DFT results

When Br<sub>Se</sub> (site 3 of 3) in ordered SnS<sub>1.25</sub>Se<sub>0.75</sub> [P3m1, no. 156] (x_Br = 16.7%) is calculated with PBE+D3(BJ) (remark: doubtful), the net spin magnetic moment per cell is 0.232 μB and the largest local spin magnetic moment μ<sub>spin</sub> is 0.050 μB.

When the (010) surface of M'-YTaO4 [P2/c] (10.8 Å film) is calculated with GGA-PBE, the VBM depth below vacuum is 7.5 eV.

We ran GGA-PBE on the (111) surface of vacancy-ordered double perovskite Rb2TeCl6 [Fm-3m] (12.2 Å film) and found that its VBM depth below vacuum is 6.2 eV.

We ran r²SCAN on Zr substituting for Ca in CaMg2 [P63/mmc] (1 in 12) and found that its average DOS within approximately ±0.4 eV of the Fermi level is 0.652 states/eV per atom.

When Zn2ScInAl2O8 [C2/m] is calculated with r²SCAN, the E<sub>form</sub> is -2.6 eV per atom.

We ran DFT-LDA on a (11-20)-oriented AsIn<sub>3</sub>P<sub>2</sub> surface [P3m1, no. 156] (4.3-Å-thick slab) (remark: doubtful: it includes the strain energy of another functional's geometry) and found that its surface energy is 0.6 J m⁻².

When a (11-20)-oriented TiW<sub>2</sub> surface [P-3m1, no. 164] (11.1-Å-thick slab) is calculated with GGA-PBE, the work function φ is 4.6 eV.

When Ge<sub>Sb</sub> in paraelectric antimony sulfoiodide [Pnma, no. 62] (1 out of 8) is calculated with DFT-LDA (remark: doubtful: the moment doesn't fit the electron count, so bands are partly filled on this k-mesh), the net spin magnetic moment per cell is 0.667 μB and the largest local spin magnetic moment μ<sub>spin</sub> is 0.179 μB.

We ran PET-OMat-S (machine-learned potential) on neutral Al<sub>As</sub> in zinc-blende aluminum arsenide [F-43m, no. 216] (Al-rich case, periodic cell with 54 atoms) and found that its formation energy is 2.5 eV.

We ran CHGNet 0.3.0 (machine-learned potential) on a (001)-oriented rock-salt lead(II) sulfide surface (15.1-Å-thick slab) and found that its surface energy is 0.1 J m⁻².

When C substituting for N (site 4 of 5) in Ta2CrV2N5 [P3m1] (20% C) is calculated with GGA-PBEsol, the average DOS within approximately ±0.4 eV of the Fermi level is 0.418 states/eV per atom.

When ordered Mg<sub>0.8</sub>Zn<sub>0.2</sub>S [C2/m, no. 12] is calculated with HSE06@PBE, the computed direct band gap is 3.180 eV.

We ran PET-OMAD-S (machine-learned potential) on neutral V<sub>Si</sub> in pyrite-type silicon diphosphide [Pa-3, no. 205] (P-rich case, periodic cell with 24 atoms) and found that its formation energy is 2.8 eV.

We ran WC on MgHgSe2 [P3m1] and found that its V/N is 28 Å^3/atom.

When a nanosheet of Sb<sub>2</sub>Te<sub>3</sub> (antimony(III) telluride) [R-3m, no. 166] (layer count 3) is calculated with PBE+D3(BJ), the computed energy gap is 0.3 eV. When bulk Sb2Te3 (rhombohedral, R-3m) is measured, the band gap is 0.3 eV.

When Fe substituting for Ga (site 2 of 2) in In3Ga2AlN6 [P3m1] (1 in 6) is calculated with GGA-PBEsol (remark: doubtful: the moment doesn't fit the electron count, so bands are partly filled on this k-mesh), the net spin magnetic moment per cell is 4.875 μB and the largest local spin magnetic moment μ<sub>spin</sub> is 3.339 μB.

We ran GGA-PBE on As<sub>Ge</sub> (site 4 of 4) in ordered Ge<sub>0.8</sub>Si<sub>0.2</sub> [C2/m, no. 12] (1 out of 24) and found that its unit-cell parameter a is 7.031 Å, its lattice parameter b is 4.048 Å, its c-axis length is 16.62 Å, its doped-site bond distance d<sub>avg</sub>, averaged over the 4 nearest neighbours is 2.538 Å and its per-atom volume change ΔV/V<sub>0</sub> is 1.126 %.

When ordered W<sub>0.8</sub>Mo<sub>0.2</sub> [C2/m, no. 12] is calculated with GGA-PBE, the V/N is 16 Å^3/atom.

When the Reᵢ[0] defect in orthorhombic TaMo₂ReS₈ [Pmm2, orthorhombic] (24-atom simulation cell) is calculated with r2SCAN+rVV10, the max. displacement of host atoms is 0.196 Å.

We ran GGA-PBE on O<sub>N</sub> in MoN (molybdenum mononitride) [P6<sub>3</sub>/mmc, no. 194] (x_O = 25%) and found that its unit-cell parameter a is 2.842 Å, its c-axis length is 11.72 Å, its doped-site bond distance d<sub>avg</sub>, averaged over the 6 nearest neighbours is 2.302 Å and its per-atom volume change ΔV/V<sub>0</sub> is 1.756 %.

When neutral S<sub>i</sub> in ordered Cd<sub>0.25</sub>Zn<sub>0.75</sub>S [P3m1, no. 156] (pure-element reservoirs, 32-atom supercell) is calculated with DFT-LDA (remark: doubtful: it includes the strain energy of another functional's geometry), the formation energy is 1.6 eV.

We ran GGA-PBEsol on a (11-20)-oriented As<sub>2</sub>GaIn<sub>2</sub>Sb surface [P3m1, no. 156] (4.3-Å-thick slab) and found that its average nearest-neighbor distance ⟨d<sub>NN</sub>⟩ is 2.544 Å, its slab thickness between the outermost nuclei is 3.168 Å and its minimum interatomic distance is 2.404 Å.

When the (100) surface of Ag2In5 [C2/m] (10.0 Å film) is calculated with GGA-PBEsol (remark: doubtful: the cells may differ in a second way, such as a distortion that only some of them made, so their differences needn't come from the stated change), the average nearest-neighbor distance ⟨d<sub>NN</sub>⟩ is 2.838 Å, the slab thickness between the outermost nuclei is 8.991 Å and the minimum interatomic distance is 2.759 Å.

When a (100)-oriented PtSi<sub>2</sub>Zr surface [Pmn2<sub>1</sub>, no. 31] (8.1-Å-thick slab) is calculated with optB86b-vdW (remark: doubtful: it includes the strain energy of another functional's geometry), the surface energy is 1.4 J m⁻².

We ran optB86b-vdW on the (100) surface of WGeSi [I4mm] (8.1 Å film) and found that its average DOS within approximately ±0.2 eV of the Fermi level is 0.553 states/eV per atom.

When a slab cut parallel to the (100) plane of LaSbTe (thickness: approx. 9 Å, indexing: ordered cell) is calculated with GGA-PBEsol (remark: doubtful: the gap is so narrow that the bands may be crossed or inverted), the computed energy gap is 0.1 eV.

When Ga<sub>3</sub>InP<sub>3</sub>Sb [R3m, no. 160] is calculated with WC, the enthalpy of mixing ΔH<sub>mix</sub> from the P-43m end members In<sub>4</sub>SbP<sub>3</sub> and Ga<sub>4</sub>SbP<sub>3</sub> is 14.48 meV per atom.

We ran GGA-PBEsol on Cd<sub>Al</sub> in Al<sub>4</sub>CuRh [I422, no. 97] (1 out of 16) and found that its average DOS within approximately ±0.4 eV of the Fermi level is 0.422 states/eV per atom.

When Sb<sub>S</sub> (next to 3 In) in 3R-ZIS (x_Sb = 6.25%) is calculated with rev-vdW-DF2 (remark: doubtful: the moment doesn't fit the electron count, so bands are partly filled on this k-mesh), the computed widest band gap in the vicinity of the Fermi level is 0.429 eV and the computed gap between the highest occupied and lowest unoccupied levels is 0.000 eV. In experiments on undoped ZnIn2S4 (R3m), the band gap is 2.86 eV (single crystal, optical absorption at room temperature).

When Hg<sub>Au</sub> in AgAuPd<sub>2</sub>Sn<sub>2</sub> [P-3m1, no. 164] (1 out of 6) is calculated with TPSS, the average DOS within approximately ±0.4 eV of the Fermi level is 0.309 states/eV per atom.

When CuSnO2 [Pm] is calculated with GGA-PBE, the average DOS within approximately ±0.4 eV of the Fermi level is 0.346 states/eV per atom.

When a (110)-oriented CoGeNiSi surface [Pmm2, no. 25] (6.7-Å-thick slab) is calculated with GGA-PBE (remark: doubtful: it includes the strain energy of another functional's geometry), the surface energy is 1.0 J m⁻².